| Crystal | Symmetry | System | Method | Remark | Result | measured |
|---|---|---|---|---|---|---|
| Al2MgSSe3 | Cm, No. 8 | - | TM | - | V/N 23.8 Å³/atom | - |
| CrSe4Ta2Te2 | P3m1, No. 156 | - | rVV10 | not the ground state; doubtful | lattice parameter a 3.503 angstrom; c 20.47 angstrom | - |
| HfCrCo | Amm2 | - | DFT-LDA | - | DOS near EF (about ±0.4 eV) 1.155 states/eV per atom | - |
| Cu2MnGeSe4 | Pmn21 | neutral F interstitial, 32-atom cell | B1WC | - | theoretical widest gap in the density of states around EF 0.635 eV; theoretical energy gap between occupied and unoccupied states 0.000 eV; total spin moment per cell 19 μB; max. atomic spin moment ms 4.380 μB | undoped Cu2MnGeSe4 (Pmn21): band gap = 1.48 eV |